| formula | symmetry | case | experiment | functional | result |
|---|---|---|---|---|---|
| 8H-SiC | - | +2% biaxial strain in the (0001) plane | unstrained SiC (8-layer polytype, P63mc): volume = 10.34 Å³/atom (diffraction) | PET-MAD-S 1.6 (machine-learned potential) | volume per atom 10.7 Å^3/atom |
| SnSSe | Cc, #9 | +1.6% uniaxial strain along [010] | SnSSe (alloy, P-3m1): band gap = 1.59 eV (nanostructure, diffuse reflectance) | PBE | calculated Eg 1.63 eV |
| ZrTiSi4 | Amm2 | at 4 GPa | - | PBEsol | volume per atom 14.7 Å^3/atom |
| Sr₂ZrTiO₆ | Amm2, #38 | - | - | PW91 | calculated Eg 2.84 eV |